Task: estimate the DFT-PBEsol result for zinc-blende SnGe.
Answer: shear modulus (Hill average) 31.00 GPa, Young's modulus (Hill average) 77.85 GPa, elastic constant C11 82.71 GPa, elastic constant C12 38.34 GPa, elastic constant C44 38.78 GPa and Poisson's ratio (Hill average) 0.256

Task: estimate the Stillinger-Weber (force field) result for zinc-blende CdTe in F-43m.
Answer: shear modulus (Hill average) 15.33 GPa, Young's modulus (Hill average) 38.89 GPa, elastic constant C11 44.46 GPa, elastic constant C12 19.80 GPa, elastic constant C44 17.73 GPa and Poisson's ratio (Hill average) 0.269
When CdTe (F-43m) is measured, the shear modulus is 14.2 GPa, the Young's modulus is 37.3 GPa, the C11 is 53.8 GPa (single crystal, 300 K), the C12 is 36.8 GPa (298 K), the C44 is 19.94 GPa (zincblende, 298 K) and the Poisson's ratio is 0.4.

Task: estimate the PET-OMAD-S (machine-learned potential) result for In₄SbAs₃ in P4̄3m.
Answer: shear modulus (Hill average) 24.66 GPa, Young's modulus (Hill average) 63.81 GPa, highest zone-centre vibration of the computed cell 203.7 cm⁻¹, energy of mixing from InAs and InSb in the F-43m structure 14.29 meV/atom, Poisson's ratio (Hill average) 0.294 and Vickers hardness (empirical estimate) 3.724 GPa

Task: estimate the DFT (LDA) result for LiHgP in F4̄3m.
Answer: shear modulus (Hill average) 36.96 GPa, Young's modulus (Hill average) 93.38 GPa, elastic constant C11 105.3 GPa, elastic constant C12 46.00 GPa, elastic constant C44 42.81 GPa and Poisson's ratio (Hill average) 0.263

Task: estimate the DFT-PBEsol result for alpha-AlF₃.
Answer: shear modulus (Hill average) 62.49 GPa, Young's modulus (Hill average) 123.9 GPa, elastic constant C11 110.3 GPa, elastic constant C12 -41.29 GPa and elastic constant C13 28.91 GPa

Task: estimate the MACE-MPA-0 (machine-learned potential) result for BeZnS₂ in P4̄m2.
Answer: shear modulus (Hill average) 43.78 GPa, Young's modulus (Hill average) 111.2 GPa, elastic constant C11 145.8 GPa, elastic constant C12 29.41 GPa, elastic constant C13 63.03 GPa and elastic constant C33 121.8 GPa

Task: estimate the PBE+rVV10L result for AlBNAs in R3m.
Answer: shear modulus (Hill average) 102.4 GPa, Young's modulus (Hill average) 249.5 GPa, elastic constant C11 329.4 GPa, elastic constant C12 67.99 GPa and elastic constant C13 47.76 GPa

Q: What does BLYP give for CuScO₂ in R3̄m (at the lattice parameters of CuGaO₂)?
A: The shear modulus (Hill average) is 42.72 GPa, the Young's modulus (Hill average) is 119.3 GPa, the elastic constant C11 is 269.7 GPa, the elastic constant C12 is 113.4 GPa and the elastic constant C13 is 136.7 GPa.

Task: estimate the DFT-PBEsol result for Mg3As2 in C2/m.
Answer: shear modulus (Hill average) 25.98 GPa, Young's modulus (Hill average) 67.61 GPa, highest zone-centre vibration of the computed cell 344.1 cm⁻¹, Poisson's ratio (Hill average) 0.301, longitudinal speed of sound in a polycrystal 5.095 km/s and transverse speed of sound in a polycrystal 2.717 km/s

Task: estimate the PET-OMat-S (machine-learned potential) result for TaZr₂TiN₄ in P4/mmm.
Answer: shear modulus (Hill average) 128.6 GPa, Young's modulus (Hill average) 332.4 GPa, elastic constant C11 536.9 GPa, elastic constant C12 135.2 GPa, elastic constant C13 130.2 GPa and elastic constant C33 535.1 GPa

Task: estimate the DFT-PBE result for LiF.
Answer: shear modulus (Hill average) 46.74 GPa, Young's modulus (Hill average) 113.9 GPa, elastic constant C11 110.0 GPa, elastic constant C12 46.14 GPa and elastic constant C44 60.38 GPa
As measured, LiF (Fm-3m) has a shear modulus of 45 GPa, a Young's modulus of 91 GPa, a C11 of 113.55 GPa (NaCl structure, single crystal, 298 K, adiabatic, ultrasonic), a C12 of 42 GPa (single crystal, 300 K) and a C44 of 63 GPa (rock-salt, single crystal, 293 K).

Q: What does PET-MAD-S 1.6+D3(BJ) (machine-learned potential) give for MgGeN₂ in R3̄m?
A: The shear modulus (Hill average) is 163.8 GPa, the Young's modulus (Hill average) is 392.2 GPa, the elastic constant C11 is 489.2 GPa, the elastic constant C12 is 145.1 GPa, the elastic constant C13 is 46.90 GPa and the elastic constant C33 is 494.0 GPa.

Task: estimate the DFT-PBEsol result for SiGe in Pmma (-1% biaxial strain in the (001) plane).
Answer: shear modulus (Hill average) 56.83 GPa, Young's modulus (Hill average) 139.6 GPa, energy relative to the unstrained cell 2.061 meV/atom, mean in-plane stress, positive in tension -1.555 GPa and Poisson's ratio (Hill average) 0.229

Task: estimate the PET-MAD-S 1.6 (machine-learned potential) result for ScYGaN₃ in P3m1.
Answer: shear modulus (Hill average) 83.84 GPa, Young's modulus (Hill average) 218.8 GPa, elastic constant C11 345.3 GPa, elastic constant C12 135.1 GPa, elastic constant C13 87.06 GPa and elastic constant C33 376.1 GPa

Q: What does DFT-PBEsol give for cubic HgF₂?
A: The shear modulus (Hill average) is 15.96 GPa, the Young's modulus (Hill average) is 45.53 GPa, the elastic constant C11 is 152.4 GPa, the elastic constant C12 is 77.40 GPa, the elastic constant C44 is 8.25 GPa and the highest zone-centre vibration of the computed cell is 363.7 cm⁻¹.

Q: What does DFT-PBEsol give for zinc-blende AlP in F-43m (-2% biaxial strain in the (001) plane)?
A: The shear modulus (Hill average) is 45.47 GPa, the Young's modulus (Hill average) is 117.5 GPa, the energy relative to the unstrained cell is 6.752 meV/atom, the mean in-plane stress, positive in tension is -2.694 GPa and the Poisson's ratio (Hill average) is 0.292.

Q: What does EAM (force field) give for TiTaMo2 in Fm-3m?
A: The shear modulus (Hill average) is 86.34 GPa, the Young's modulus (Hill average) is 227.1 GPa, the elastic constant C11 is 296.0 GPa, the elastic constant C12 is 158.7 GPa, the elastic constant C44 is 100.6 GPa and the Poisson's ratio (Hill average) is 0.315.

Task: estimate the DFT-PBEsol result for full-Heusler NbFe₂Al.
Answer: shear modulus (Hill average) 135.4 GPa, Young's modulus (Hill average) 339.4 GPa, elastic constant C11 414.5 GPa, elastic constant C12 135.9 GPa and elastic constant C44 132.9 GPa

Q: What does PET-OMat-S (machine-learned potential) give for Al₂AsSb in P4̄m2?
A: The shear modulus (Hill average) is 32.92 GPa, the Young's modulus (Hill average) is 82.94 GPa, the elastic constant C11 is 107.8 GPa, the elastic constant C12 is 22.32 GPa, the elastic constant C13 is 42.36 GPa and the elastic constant C33 is 88.02 GPa.

Q: What does DFT-PBE give for ScYN₂ in R3m?
A: The shear modulus (Hill average) is 34.86 GPa, the Young's modulus (Hill average) is 95.62 GPa, the elastic constant C11 is 186.2 GPa, the elastic constant C12 is 96.24 GPa and the elastic constant C13 is 85.30 GPa.

Q: What does PET-OMat-S+D3(BJ) (machine-learned potential) give for YScIn₂N₄ in R3m?
A: The shear modulus (Hill average) is 102.8 GPa, the Young's modulus (Hill average) is 257.1 GPa, the elastic constant C11 is 329.3 GPa, the elastic constant C12 is 105.1 GPa, the elastic constant C13 is 90.71 GPa and the elastic constant C33 is 319.1 GPa.

Task: estimate the PET-OMat-S (machine-learned potential) result for BGaP₂ in R3m.
Answer: shear modulus (Hill average) 72.04 GPa, Young's modulus (Hill average) 175.6 GPa, elastic constant C11 189.5 GPa, elastic constant C12 46.57 GPa, elastic constant C13 53.28 GPa and elastic constant C33 262.7 GPa

Task: estimate the PET-OMAD-S (machine-learned potential) result for SrLiP in P63/mmc.
Answer: shear modulus (Hill average) 35.24 GPa, Young's modulus (Hill average) 83.71 GPa, elastic constant C11 101.1 GPa, elastic constant C12 19.13 GPa, elastic constant C13 26.49 GPa and elastic constant C33 62.63 GPa

Task: estimate the DFT-PBEsol result for cubic BaSnO₃ in Pm3̄m (P = 20 GPa).
Answer: shear modulus (Hill average) 128.8 GPa, Young's modulus (Hill average) 328.5 GPa, elastic constant C11 446.7 GPa, elastic constant C12 142.2 GPa and elastic constant C44 115.1 GPa
Experimentally, BaSnO3 (Pm-3m) at ambient pressure has a Young's modulus of 244 GPa (ceramic, 298 K, 95% dense). Experimentally, BaSnO3 (cubic, Pm-3m) at ambient pressure has a shear modulus of 99.9 GPa (ceramic).

Task: estimate the DFT-PBEsol result for InBN₂ in P4̄m2 (-0.5% (110) biaxial strain).
Answer: shear modulus (Hill average) 114.5 GPa, Young's modulus (Hill average) 293.6 GPa, energy relative to the unstrained cell 0.627 meV/atom, mean in-plane stress, positive in tension -1.851 GPa and Poisson's ratio (Hill average) 0.282

Q: What does DFT-PBEsol give for rock-salt NaF in Fm3̄m?
A: The shear modulus (Hill average) is 31.51 GPa, the Young's modulus (Hill average) is 77.79 GPa, the elastic constant C11 is 102.8 GPa, the elastic constant C12 is 21.77 GPa, the elastic constant C44 is 26.61 GPa and the Poisson's ratio (Hill average) is 0.234.
Measurements on it find a shear modulus of 30.7 GPa, a Young's modulus of 77 GPa (polycrystal, 298 K), a C11 of 97 GPa (NaCl type, single crystal, 300 K), a C12 of 23.8 GPa, a C44 of 28 GPa (single crystal) and a Poisson's ratio of 0.24 (single crystal, 300 K, isotropic average of handbook single-crystal elastic constants).

Q: What does DFT-PBE give for Zn3CdO4 in Pm-3m?
A: The shear modulus (Hill average) is 53.63 GPa, the Young's modulus (Hill average) is 144.1 GPa, the highest zone-centre vibration of the computed cell is 505.5 cm⁻¹, the Poisson's ratio (Hill average) is 0.343, the longitudinal speed of sound in a polycrystal is 5.701 km/s and the transverse speed of sound in a polycrystal is 2.785 km/s.

Q: What does DFT-PBEsol give for cubic SrF₂?
A: The shear modulus (Hill average) is 34.44 GPa, the Young's modulus (Hill average) is 89.37 GPa, the elastic constant C11 is 125.5 GPa, the elastic constant C12 is 47.58 GPa and the elastic constant C44 is 31.73 GPa.
As measured, it has a shear modulus of 34.6 GPa (300 K, Hill average of single-crystal elastic constants), a Young's modulus of 88 GPa (298 K), a C11 of 124 GPa (single crystal), a C12 of 45 GPa (cubic, single crystal, 298 K) and a C44 of 31 GPa (single crystal).

Task: estimate the PET-OMat-S (machine-learned potential) result for AuAg₂Ga in P6̄m2.
Answer: shear modulus (Hill average) 21.68 GPa, Young's modulus (Hill average) 60.06 GPa, elastic constant C11 109.5 GPa, elastic constant C12 74.18 GPa, elastic constant C13 72.78 GPa and elastic constant C33 128.5 GPa

Q: What does DFT-PBEsol give for half-Heusler TaRuSb?
A: The shear modulus (Hill average) is 75.54 GPa, the Young's modulus (Hill average) is 200.7 GPa, the elastic constant C11 is 293.1 GPa, the elastic constant C12 is 145.3 GPa and the elastic constant C44 is 76.66 GPa.

Q: What does DFT (LDA) give for Al₄AsP₃ in P4̄3m?
A: The shear modulus (Hill average) is 45.89 GPa, the Young's modulus (Hill average) is 117.0 GPa, the highest zone-centre vibration of the computed cell is 430.4 cm⁻¹, the energy of mixing from AlP and AlAs in the F-43m structure is 5.044 meV/atom, the Poisson's ratio (Hill average) is 0.274 and the Vickers hardness (empirical estimate) is 6.930 GPa.

Q: What does PET-OMAD-S (machine-learned potential) give for Al₂AsP in R3̄m?
A: The shear modulus (Hill average) is 43.26 GPa, the Young's modulus (Hill average) is 112.2 GPa, the elastic constant C11 is 145.5 GPa, the elastic constant C12 is 59.35 GPa, the elastic constant C13 is 70.35 GPa and the elastic constant C33 is 140.2 GPa.